Computed values

r2SCAN+D3(BJ) run on InGaAlAs3 [P3m1] finished: volume = 24.3 Å3/atom
PET-OMat-S (machine-learned potential) run on GeSc [Cmcm] finished: volume = 19.4 Å3/atom
PBE run on Al8CaCo2Mg [Cmmm], (001) biaxial strain, ε = -1% finished: volume = 17.6 Å3/atom
r2SCAN run on hexagonal Cl3La, external pressure of 2 GPa finished: volume = 25.5 Å3/atom
PET-OMat-S (machine-learned potential) run on FeMnNi3Pd3 [Amm2] finished: volume = 13.1 Å3/atom
revPBE+D3(BJ) run on montroydite (HgO) [Pnma] finished: volume = 17.0 Å3/atom [measured: volume 16.07 Å³/atom (diffraction)]
optB88-vdW run on Sn2PtS4Se2 [P3m1], at 1 GPa finished: volume = 22.5 Å3/atom
PBE+U run on Li6ZnS4 [P63mc] finished: volume = 16.1 Å3/atom